First-principles data

| Compound | Space group | System | Functional | Volume per atom [Å³ per atom] | expt. |
|---|---|---|---|---|---|
| tetragonal CdSnTe2 | P-4m2, #115 | - | DFT (PBEsol) | 39 | - |
| tetragonal Mg2O3Zn | I4/mmm, #139 | +1.5% biaxial strain in the (001) plane | rigid-ion Morse (force field) | 10 | - |
| BaCd3O4 | Pm-3m | - | PBE+D3 | 16 | - |
| trigonal BGaPSb | P3m1, #156 | -3% uniaxial strain along [0001] | MACE-MPA-0 (machine-learned potential) | 20 | - |
| L10 PtZn | - | - | r2SCAN meta-GGA | 14 | volume = 14.40 Å³/atom (diffraction) |
| rock-salt PbSe | - | +1.5% biaxial strain in the (001) plane | DFT (PBE) | 31 | unstrained PbSe (Fm-3m): volume = 28.67 Å³/atom (298 K, diffraction) |
| zinc-blende OZn | - | - | DFT (PBEsol) | 12 | OZn (P63mc): volume = 11.90 Å³/atom (293 K, diffraction) |
| orthorhombic SiSr | Cmcm, #63 | - | PET-OMAD-S (machine-learned potential) | 27 | volume = 27.64 Å³/atom (diffraction) |
| trigonal MgS3Zn2 | P3m1, #156 | - | r²SCAN+D3(BJ) | 20 | - |
| TeZn | - | - | PBE+D4 | 28 | volume = 28.08 Å³/atom (diffraction) |
| w-BN | P63mc | - | PET-OMAD-S (machine-learned potential) | 6 | BN (F-43m): volume = 5.91 Å³/atom (diffraction) |
| trigonal C2Ta3W | P3m1, #156 | - | PET-MAD-S 1.6 (machine-learned potential) | 13 | - |